Computed values

Crystal	Space group	System	measured	Functional	Remark	Result
Np2AsP	P4/mmm	-	-	MACE-MPA-0 (machine-learned potential)	-	θD from elastic constants 159.5 K
La₃Zn₂Al	P4/mmm	-	-	PET-OMat-S (machine-learned potential)	-	ΔEf -0.34 eV per atom
La₂Au₆Al	P3̄m1	(112̄0) face, film thickness 12.5 Å	-	SevenNet-l3i5 (machine-learned potential)	-	specific surface energy 0.71 J m-2
TaMnGe	P6̄2m	(101̄0) face, film thickness 5.6 Å	-	HSE	-	average DOS within approximately ±0.2 eV of the Fermi level 0.482 states/eV per atom; spin polarization near the Fermi level -5.92 %; max. atomic spin moment ms 3.697 μ_B
La2ZnGa2	C2/m	-	-	GGA-PBEsol	without LO-TO splitting	highest Γ-point phonon frequency 193 cm^-1
Y₂Ga₆As₇N	Amm2	-	-	mBEEF	-	theoretical bandgap energy 0.00 eV
Sr₂MgAu₄In₃	C222	Au-site Cd (CdAu) (site 1 of 3), site fraction 1/12	-	r²SCAN	-	substitution energy 0.47 eV
Ag₂MnCr₂S₆	C2/m	-	-	HSE	-	theoretical bandgap energy 0.77 eV
TaW₂Mo	Imm2	neutral missing Ta atom (VTa), 36 atoms/cell	-	HSE	-	average DOS within approximately ±0.4 eV of the Fermi level 0.420 states/eV per atom
InSbGeTe₄	R3m	2D form, 1 layer thick	-	HSEsol	doubtful	conduction band minimum below the vacuum level 4.92 eV
Y6AlTe2	P-62m	-	-	N12	-	average DOS within approximately ±0.2 eV of the Fermi level 1.487 states/eV per atom
K2PbSeTe	P21/m	(010) surface, 13.5 Å film	-	r²SCAN+rVV10+SOC	-	VBM depth below vacuum 4.09 eV
In₃Ga₃P₄As₂	P1	As-site Si (SiAs) (site 1 of 2), site fraction 1/6	-	MACE-MPA-0 (machine-learned potential)	-	substitution energy 1.15 eV
MgCd₂Zn₃Te₆	Pm	neutral missing Te atom (VTe) (site 4 of 6), pure-element reservoirs, 24-atom supercell	-	optB88-vdW	doubtful: it includes the strain energy of another functional's geometry	defect formation enthalpy ΔHf 2.29 eV
Ca₆SeTe₅	C2/m	(010) face, film thickness 19.8 Å	-	HSE	-	theoretical smallest valence-to-conduction band gap at the same k-point 2.154 eV
SrAgAl₂Si	Imm2	(010) face, film thickness 8.8 Å	-	HSE12s	-	work function φ 3.66 eV
Ta₅MoN₆	P31m	N-site As (AsN) (next to 5 Ta), site fraction 1/18	-	GGA-PBEsol	doubtful: two programs disagree under PBEsol	substitution energy 6.05 eV
CsCuC₂	P4₂/mmc	C-site P (PC), site fraction 1/16	-	HSE	-	theoretical largest energy gap near the Fermi level 1.755 eV; theoretical HOMO-LUMO energy gap ΔEHL 0.851 eV; net spin magnetization integrated over the cell 1 μ_B; max. atomic spin moment ms 0.270 μ_B
TlAuSe	C2/m	Se-site Bi (BiSe), site fraction 1/12	-	r²SCAN	-	average DOS within approximately ±0.4 eV of the Fermi level 0.109 states/eV per atom
Co3Pt4Cu	P4/mmm	(110) surface, 5.7 Å film	-	optB88-vdW	doubtful: it includes the strain energy of another functional's geometry	specific surface energy 2.42 J m-2
Ir₇Rh₂	P3̄1m	(112̄0) face, film thickness 9.4 Å	-	r²SCAN	-	average DOS within approximately ±0.2 eV of the Fermi level 1.129 states/eV per atom
Sc₂Se₃	P2₁/m	(010) face, film thickness 5.7 Å	-	HSE03	-	conduction band minimum below the vacuum level 3.95 eV
Sn₅Te₇	P3̄m1	Te-site P (PTe) (site 1 of 4), site fraction 1/21	-	MS1	doubtful: it includes the strain energy of another functional's geometry	substitution energy 0.95 eV
MgHg₂ZnSe₄	I4̄2m	-	-	GGA-PBEsol	-	ΔEf -0.57 eV per atom
Li₂MnSiO₄	Pmn2₁	-	-	AM05+U	-	max. atomic spin moment ms 4.627 μ_B
Sr3Au2	R-3	In substituting for Au, 1 in 12	-	SOGGA	doubtful: it includes the strain energy of another functional's geometry	substitution energy 0.87 eV
ZnBr2	I-42d	(110) surface, 10.2 Å film	-	LDA	-	VBM depth below vacuum 7.02 eV
SrMoNiP₂	I4̄m2	-	-	r²SCAN	-	average DOS within approximately ±0.2 eV of the Fermi level 0.412 states/eV per atom; Hill-averaged shear modulus GH 42.30 GPa; Hill-averaged Young's modulus 109.2 GPa; C11 188.4 GPa; C12 68.12 GPa; C13 50.88 GPa
Ga₂Al₂P₃As	P3m1	neutral P antisite on the Al site (PAl) (next to 4 P), 32 atoms/cell	-	r²SCAN	doubtful: the k-mesh, or the interpolation on it, may be too coarse	mean radial displacement of the defect's first coordination shell (positive outward) -0.023 Å; maximum change in position of a host atom 0.113 Å
Rh₄GaAl₃	P4/mmm	Rh-site Au (AuRh), site fraction 1/16	-	vdW-DF-C09	-	average DOS within approximately ±0.4 eV of the Fermi level 0.452 states/eV per atom
Ti₃Pt₂NiSi₃	P3m1	-	-	r²SCAN	-	electron effective mass m* 1.93 m_e
AgGaS2	Pna21	Cl substituting for S (site 2 of 2), 1 in 16	AgGaS2 (Pna21): band gap 2.7 eV (nanostructure, 295 K, optical absorption)	DD-RSH-CAM	-	theoretical largest energy gap near the Fermi level 1.575 eV; theoretical HOMO-LUMO energy gap ΔEHL 0.739 eV; net spin magnetization integrated over the cell 1 μ_B; max. atomic spin moment ms 0.255 μ_B